DFT results

compound, symmetry, case, method, remark, result, experiment
Mg3CdZn2S6, "P3m1, #156", -, PET-OMat-S (machine-learned potential), -, bulk modulus 58 GPa, -
VSi4C5, "P3m1, #156", -, PET-OMat-S (machine-learned potential), -, volume 11 Å³ per atom, -
HfSi2O6, C222, on the lattice of TiSi2O6, HSEsol, -, calculated band gap 6.6 eV, -
LiYCu4, "F-43m, #216", -0.75% [110] uniaxial strain, MACE-MPA-0 (machine-learned potential), -, volume 16 Å³ per atom, -
Ta2Nb2CN3, P-6m2, -, PW91, doubtful, density of states within about 0.2 eV of the Fermi level 0.388 states/eV per atom, -
InAl3Sb2As2, "C2, #5", -, PET-OMAD-S+D3(BJ) (machine-learned potential), -, volume 26 Å³ per atom, -
ordered Sn0.25Ge0.75S, "C2/m, #12", -2% equibiaxial strain in (001), DFT-LDA, -, "energy relative to the unstrained cell 6.737 meV/atom; mean in-plane stress, positive in tension -2.337 GPa", -
CoPt2NiAl4, "Amm2, #38", -, r²SCAN, -, energy of formation -0.8 eV per atom, -
TiVO3, "R3c, #161", -2.4% equibiaxial strain in (11-20), GGA-PBE, doubtful, energy relative to the unstrained cell 4.900 meV/atom, -
MoReS4, -, "sheet, on the lattice of MoReSe4", r²SCAN, -, work function 4.6 eV, -
SnSi5C6, "Pm, #6", -1.5% equibiaxial strain in (001), GFN1-xTB (tight binding), -, mean electron mass 0.42 electron masses, -
In2GaAlO6, P-6m2, at 4 GPa, r²SCAN, -, calculated smallest direct gap 2.985 eV, -
TaAsCl, -, "nanosheet, uniaxial strain of +3.2% parallel to the shortest primitive vector", r²SCAN, "doubtful: the cells may differ in a second way, such as a distortion that only some of them made, so their differences needn't come from the stated change; without LO-TO splitting", top optical phonon 314 cm⁻¹, -
CoCu2Al2, R3m, +2% biaxial strain in the (0001) plane, MS2, -, density of states within about 0.2 eV of the Fermi level 0.530 states/eV per atom; spin polarisation near the Fermi level -26.88 %; largest spin moment on one atom 1.596 μB, -
Ba4Y2ScGaSe10, "Cm, #8", -, GGA-PBEsol, -, energy of formation -1.8 eV per atom, -
ordered In0.5Ga0.5N, "R3m, #160", -, revPBE+D3(BJ), -, calculated band gap 0.2 eV, "In0.5Ga0.5N (alloy, wurtzite, P63mc): band gap = 1.75 eV (film, 295 K, optical absorption)"
InScAl2N4, Pmm2, -, PET-OMAD-S (machine-learned potential), -, energy of formation -1.1 eV per atom, -
LuScSi2O7, "C2, #5", -1.6% equibiaxial strain in (010), MACE-MPA-0 (machine-learned potential), -, volume 12 Å³ per atom, -
PbCdSe2, "Pmn21, #31", -, GGA-PBE, -, energy of formation -0.5 eV per atom, -
NaBaZrBiO6, "P4/nmm, #129", -, GGA-PBE, -, calculated band gap 1.2 eV, -
ordered Cd0.5Zn0.5Te, "R3m, #160", -, DFT-LDA, -, volume 30 Å³ per atom, -
C14 Laves phase TiFe2, "P63/mmc, #194", "(11-20) plane strained biaxially by +2%, remaining dimensions unchanged", MACE-MPA-0 (machine-learned potential), -, "energy relative to the unstrained cell 11.00 meV/atom; mean in-plane stress, positive in tension 6.760 GPa", -
h-BN, P63/mmc, +2% uniaxial strain along [11-20], r²SCAN, -, mean electron mass 0.55 electron masses, -
GeCSi6, R3, -, r²SCAN, -, lattice constant a 8.920 Å; lattice constant c 5.599 Å; density 3.268 g/cm³; mean distance to the nearest neighbour 2.134 Å; shortest distance from C to its first shell of neighbours 2.010 Å; longest distance from C to its first shell of neighbours 2.106 Å, -